Computed values

* HfZrSn2Te8, ultrathin sheet: r²SCAN lattice constant a 4.040 Å, lattice constant b 14.32 Å, mean distance to the nearest neighbour 2.901 Å, height between the outermost atoms 3.625 Å, shortest distance from Hf to its first shell of neighbours 2.849 Å, longest distance from Hf to its first shell of neighbours 2.949 Å
* ZrSn3S8 (#166): PBEsol lattice constant a 7.330 Å, lattice constant c 17.91 Å, density 4.207 g/cm³, mean distance to the nearest neighbour 2.571 Å
* orthorhombic perovskite lanthanum scandium oxide, -1.5% [001] uniaxial strain: PBEsol lattice constant a 5.796 Å, lattice constant b 8.075 Å, lattice constant c 5.554 Å, density 5.923 g/cm³, mean distance to the nearest neighbour 2.138 Å, shortest distance from La to its first shell of neighbours 2.357 Å; vs expt.: LaScO3 (Pnma): a = 5.791, b = 8.095, c = 5.68 Å (diffraction, on the paper's own axes); unstrained LaScO3 (perovskite, Pnma): density = 5.786 g/cm³ (from unit-cell volume)
* Al2CS (#160), -1% [1-100] uniaxial strain: PBE lattice constant a 3.437 Å, lattice constant c 18.25 Å, density 2.599 g/cm³, mean distance to the nearest neighbour 2.042 Å, shortest distance from S to its first shell of neighbours 2.318 Å, longest distance from S to its first shell of neighbours 2.615 Å
* HfSi5N8 (#6), (001)-plane biaxial strain: +1.2%: PBEsol lattice constant a 7.865 Å, lattice constant b 3.022 Å, lattice constant c 7.785 Å, density 4.410 g/cm³, mean distance to the nearest neighbour 1.758 Å, shortest distance from N to its first shell of neighbours 1.691 Å
* L12-ordered CoPd3: PBEsol lattice constant a 3.798 Å, density 11.46 g/cm³, mean distance to the nearest neighbour 2.686 Å
* BaPbTi2O6 (I4mm): PBEsol lattice constant a 5.555 Å, lattice constant c 8.225 Å, density 7.016 g/cm³, mean distance to the nearest neighbour 2.042 Å, shortest distance from Ba to its first shell of neighbours 2.752 Å, longest distance from Ba to its first shell of neighbours 2.943 Å
* TaVS5 (#6), at 5 GPa: PBEsol lattice constant a 4.521 Å, lattice constant b 3.822 Å, lattice constant c 7.290 Å, density 5.178 g/cm³, mean distance to the nearest neighbour 2.276 Å, shortest distance from S to its first shell of neighbours 2.216 Å
* PbSiGe2 (#156), (11-20)-plane biaxial strain: -3%: PBEsol lattice constant a 4.093 Å, lattice constant c 13.45 Å, density 6.298 g/cm³, mean distance to the nearest neighbour 2.466 Å, shortest distance from Pb to its first shell of neighbours 2.590 Å, longest distance from Pb to its first shell of neighbours 2.677 Å
* AuCuSn2 (#164), (0001)-plane biaxial strain: +1.5%: PBEsol lattice constant a 4.288 Å, lattice constant c 15.69 Å, density 9.928 g/cm³, mean distance to the nearest neighbour 2.666 Å, shortest distance from Au to its first shell of neighbours 2.596 Å, longest distance from Au to its first shell of neighbours 2.855 Å
* HfZrO4 (hafnium zirconate) (#65), +2% [001] uniaxial strain: PBE lattice constant a 6.851 Å, lattice constant b 6.867 Å, lattice constant c 3.310 Å, density 7.118 g/cm³, mean distance to the nearest neighbour 2.102 Å, shortest distance from Zr to its first shell of neighbours 2.114 Å
* Na2AlInSi4O12 (C2), +2.4% biaxial strain in the (001) plane: PBE lattice constant a 10.04 Å, lattice constant b 9.158 Å, lattice constant c 5.369 Å, density 3.506 g/cm³, mean distance to the nearest neighbour 1.750 Å, shortest distance from Si to its first shell of neighbours 1.605 Å